Calculated properties

crystal; symmetry; case; method; remark; result; observed
GaMoO2; P2/c, #13; -; r²SCAN; -; "density 7.10 g/cm³; E_hull (compound itself excluded from the hull) 257 meV per atom; cohesive energy per atom 4.97 eV atom⁻¹; total DOS at the Fermi energy 0.23 per eV per atom"; -
SrPm4S5; R-3m, #166; -; r²SCAN; 4f moments left out; net magnetization 0.0 μB/atom; -
Cs2GeSe4; C2/m, #12; -; HSE; -; theoretical energy band gap 2.6 eV; -
MgSc2S4; Fd-3m, #227; -; r2SCAN+rVV10; -; enthalpy of formation -2.1 eV atom⁻¹; -
ZrSeS; P3m1; -; HSE06+D3; -; enthalpy of formation -1.6 eV atom⁻¹; -
Hf2Si; I4/mcm; (103) surface; DFT-LDA; -; electron work function 4.0 eV; -
HfZnAl; Imma; -; GGA-PBEsol; -; "shear modulus G 91 GPa; E-modulus 219 GPa"; -
Ag4Al7; C2/m, #12; (20-3) facet; r²SCAN; -; electron work function 4.3 eV; -
RaPtSi3; I4mm, #107; -; r²SCAN; -; "density 8.08 g/cm³; E_hull (compound itself excluded from the hull) 64 meV per atom; cohesive energy per atom 4.74 eV atom⁻¹; total DOS at the Fermi energy 0.36 per eV per atom"; -
CdSb2O4; P42/mbc, #135; -; r²SCAN; -; net magnetization 0.0 μB/atom; -
X2-Y2SiO5; C2/c; -; evGW0; -; theoretical energy band gap 7.6 eV; optical gap 6.69 eV (8 K)
Cs2HgGeTe4; I-42m, #121; -; HSEsol; -; theoretical energy band gap 1.2 eV; -
Hf6ON; R-3; (01-12) surface; r²SCAN; -; electron work function 3.8 eV; -
FeNi5Al2; Pbam, #55; -; r²SCAN; -; mean atomic volume 11 A^3/atom; -
Ba2CaPt4Bi4; Immm, #71; -; r²SCAN; -; theoretical energy band gap 0.0 eV; -
tetragonal Cu2S; -; (102) facet; r²SCAN; -; ionization energy 4.6 eV; -
zinc blende MgSe; -; (110) facet; band alignment (HSE06, as a correction to r2SCAN+rVV10); -; "HSE06 min(CBO, VBO) vs. GaAs 0.63 eV; hole barrier height Φh from GaAs (HSE06, most stable facet) 1.60 eV; HSE06 conduction band offset relative to GaAs for the most stable surface 0.63 eV"; -
Ti3As4O12; Ccc2; -; HSE; -; mean atomic volume 13 A^3/atom; -
Dy2Cu2Sn; Cmmm, #65; -; r²SCAN; -; "density 9.06 g/cm³; total DOS at the Fermi energy 0.677 per eV per atom"; -
Ca3C3Cl2; Cmcm; -; r²SCAN; -; mean atomic volume 18 A^3/atom; -
Ti4O; Pmmm, #47; (100) facet; r²SCAN; -; γ_surf 1.9 J/m²; -
La3YO6; R-3, #148; -; r2SCAN+rVV10, with faces that a learned potential relaxed and DFT didn't; -; formation energy of a 5 nm nanoparticle from MLIP-relaxed slabs (no DFT relaxation) -3.594 eV atom⁻¹; -
chalcopyrite ZnSiP2; -; (101) facet; r2SCAN+rVV10; -; γ_surf 1.2 J/m²; -
WNi2; Immm; (110) surface; r²SCAN; on (110), with the saddle 0.36 eV below the gas; kinetic barrier to dissociative adsorption of H2 gas with the r2SCAN meta-GGA 0 eV; -
Sb8Te3; R-3m, #166; -; r2SCAN+rVV10; -; "E_surf for the lowest-energy termination of the most easily formed face 0.15 J/m²; work function ϕ of the energetically favoured termination of the easiest-to-form crystal face 4.49 eV"; -
BaZrTe3; Pnma, #62; (101) facet; HSE06, as a correction to r2SCAN+rVV10; -; "HSE06-calculated ionization energy (IE) 4.73 eV; electron affinity χ calculated with HSE06 4.41 eV"; -
Pd23SnSb12Te12; R3, #146; -; r²SCAN; -; theoretical energy band gap 0.0 eV; -
CaYAl4; F-43m, #216; -; r²SCAN; -; "shear modulus G 56 GPa; E-modulus 133 GPa"; -
Cu8AlSi2; P-3m1, #164; -; r²SCAN; -; net magnetization 0.0 μB/atom; -
FeTeSe; P213; -; r2SCAN+rVV10; -; mean atomic volume 18 A^3/atom; -
KIn4Cl5; Immm, #71; -; HSE; -; theoretical energy band gap 2.5 eV; -
HgC2NH8Br3; P21/m; -; HSE; -; theoretical energy band gap 3.8 eV; -